Mn2FePd5 (I4/mmm)
functional: DFT (r2SCAN)
resistivity times mean free path along worst axis: 18.7 ×10⁻¹⁶ Ω m²
spin polarisation of current: -1 %

HgAsP (P3m1)
functional: r²SCAN+rVV10
nearest neighbours (As–P): 2.36 Å
nearest neighbours (Hg–Hg): 3.41 Å

C2H6N2O (P21/c)
functional: r²SCAN+rVV10
distance to the next valence band: 0.00 eV

Sr2Co2As2N (C2/m)
functional: DFT (r2SCAN)
states at the Fermi level: 0.39 per eV per atom

PbPdF4 (I4/mcm)
functional: DFT (r2SCAN)
mean Bader basin volume (Pb): 20.4 Å³
mean Bader basin volume (Pd): 17.6 Å³
mean Bader basin volume (F): 13.8 Å³

Rb2BePo2 (Ibam)
functional: r²SCAN+rVV10
energy above hull: 0.0 meV/atom
cohesive energy: 2.85 eV/atom
density: 5.22 g/cm³
formation energy with spin-orbit coupling: -0.671 eV/atom

LiBaCoH6 (P312)
functional: r²SCAN with spin–orbit coupling
r2SCAN gap with the coupling: 1.81 eV

MgVO3 (Pnma)
functional: r²SCAN+U
shear modulus: 115 GPa
Young's modulus: 290 GPa
Poisson ratio: 0.26
density: 4.30 g/cm³
hydrostatic bulk modulus: 195 GPa
universal anisotropy index: 0.20

Hf3Ti3CoTe2 (P-62m)
functional: DFT (r2SCAN)
mean Bader charge (Hf): 0.90 e
mean Bader charge (Ti): 1.01 e
mean Bader charge (Co): -2.18 e
mean Bader charge (Te): -1.79 e

C3H8N4O2S (P21/c)
functional: r²SCAN+rVV10 shifted to the HSE06 gap
refractive index at 589 nm (at 51° from c): 1.63
refractive index at 589 nm (along b): 1.70
refractive index at 589 nm (at 25° from a): 1.94

K3BaAc2O6 (C2/m)
functional: DFT (r2SCAN)
mean Bader basin volume (K): 20.7 Å³
mean Bader basin volume (Ba): 25.0 Å³
mean Bader basin volume (Ac): 22.6 Å³
mean Bader basin volume (O): 18.6 Å³

TiTaIn2 (P4/mmm)
functional: DFT (r2SCAN)
mean interband ε2 from 800 to 2500 nm: 34

C3H9Cl2PPt (P21/c)
functional: r²SCAN+rVV10
volume: 12 Å³/atom
measured: volume 12.46 Å³/atom (293 K, diffraction)

LaScGa2 (Amm2)
functional: DFT (r2SCAN)
formation energy: -0.6 eV/atom

CuNi9O10 (P-1)
functional: r²SCAN+U
elastic constant (C24): -0.8 GPa
elastic constant (C25): -5.6 GPa
elastic constant (C26): 0.5 GPa
elastic constant (C34): -1.6 GPa
elastic constant (C35): -2.1 GPa
elastic constant (C36): 2.7 GPa

HgCN2 (P21/c)
functional: r²SCAN+rVV10
elastic constant (C11): 102 GPa
elastic constant (C12): 46.9 GPa
elastic constant (C13): 32.7 GPa
elastic constant (C22): 98.3 GPa
elastic constant (C23): 31.8 GPa
elastic constant (C33): 37.8 GPa

Zr5ZnSn3 (P63/mcm)
functional: DFT (r2SCAN)
plasma frequency: 2.68 eV
rms Fermi velocity: 3.07 ×10⁵ m/s
resistivity times mean free path: 22.6 ×10⁻¹⁶ Ω m²
lowest plasma frequency: 1.86 eV
highest plasma frequency: 3.82 eV
resistivity times mean free path along best axis: 11.8 ×10⁻¹⁶ Ω m²

Rb4IrO4 (C2/m)
functional: DFT (r2SCAN)
Curie Weiss temperature: -13 K

BaNiReO6 (C2)
functional: r²SCAN+U
mean electron effective mass: 3.50 m_e

C14H6F8Si (C2/c)
functional: r²SCAN+rVV10
hole mass (at 6° from the normal to the bc plane): 1.6 m_e
hole mass (at 6° from c): 14 m_e

Zr3B4 (Immm)
functional: DFT (r2SCAN)
reflectance (450 nm): 44 %
reflectance (550 nm): 44 %
reflectance (633 nm): 44 %
reflectance (650 nm): 45 %

LiGa(NH2)4 (P21/c)
functional: r²SCAN+rVV10 shifted to the HSE06 gap
onset of direct absorption at 1 per μm: 4.90 eV
calculated onset above band gap: 0.10 eV
onset of direct absorption at 10 per μm: 5.95 eV
direct absorption at 589 nm: 0.00 per μm
efficiency of an ideal solar cell 0.5 μm thick by direct absorption: 0.0 %

Ag2V2O7 (C2/m)
functional: DFT (r2SCAN)
electrons per atom (filled shells, Ag 4d): 9.3
band centre from the valence band top (filled shells, Ag 4d): -2.86 eV
electrons per atom (filled shells, V 3d): 2.9
band centre from the valence band top (filled shells, V 3d): -3.74 eV
electrons per atom (filled shells, O 2p): 4.8
band centre from the valence band top (filled shells, O 2p): -2.96 eV

CoIrSi (P4/nmm)
functional: DFT (r2SCAN)
interband ε2 (3 eV): 18
interband ε2 (5 eV): 9.6

Mg2CoRuGe2 (Ibam)
functional: DFT (r2SCAN)
largest spin moment within a sphere: 0.53 μB

Sc4GaC2As (P-6m2)
functional: DFT (r2SCAN)
mean Bader charge (Sc): 1.67 e
mean Bader charge (Ga): -1.12 e
mean Bader charge (C): -2.19 e
mean Bader charge (As): -1.18 e

Ti3Nb2Ge4 (Pnma)
functional: DFT (r2SCAN)
electrons per atom (filled shells, Ge 4p): 3.0
band centre from the Fermi level (filled shells, Ge 4p): -3.58 eV

Sc4Zn2InGa (R-3m)
functional: DFT (r2SCAN)
permittivity at 633 nm (ε1): 0.14
permittivity at 633 nm (ε2): 23

YPdPt2Ge2 (P-3m1)
functional: DFT (r2SCAN)
shear modulus: 44.2 GPa
Young's modulus: 120 GPa
Poisson ratio: 0.36
density: 11.4 g/cm³
hydrostatic bulk modulus: 133 GPa
universal anisotropy index: 2.1

C7H9CuIN (C2/c)
functional: r²SCAN+rVV10
electrons per atom (filled shells, N 2p): 3.4
band centre from the valence band top (filled shells, N 2p): -5.96 eV
electrons per atom (filled shells, H 1s): 0.6
band centre from the valence band top (filled shells, H 1s): -6.58 eV
electrons per atom (filled shells, Cu 3d): 9.8
band centre from the valence band top (filled shells, Cu 3d): -1.29 eV

Ni2CrTe3 (P21/m)
functional: r²SCAN+rVV10
mean Bader charge (Ni): -0.03 e
mean Bader charge (Cr): 0.92 e
mean Bader charge (Te): -0.29 e

VRhPt14 (P4/mmm)
functional: DFT (r2SCAN)
volume: 15 Å³/atom